Q: What does EAM (force field) give for intermetallic CuPt$_{2}$Al (P3m1, no. 156) (at 10 GPa)?
A: The volume is 13.6 Å³/atom.

Q: What does AM05 give for B$_{4}$As$_{3}$Sb (Cm, no. 8) (-3% biaxial strain in the (001) plane)?
A: The volume is 14.2 Å³/atom.

Q: What does PET-OMat-S+D3(BJ) (machine-learned potential) give for CuAu-I ordered InGaAs$_{2}$?
A: The volume is 25.7 Å³/atom.

Task: estimate the rVV10 result for corundum-type Ti$_{2}$O$_{3}$ (+0.5% uniaxial strain along [0001]).
Answer: volume 10.7 Å³/atom
In the lab, unstrained Ti2O3 (R-3c) shows a volume of 10.53 Å³/atom (diffraction).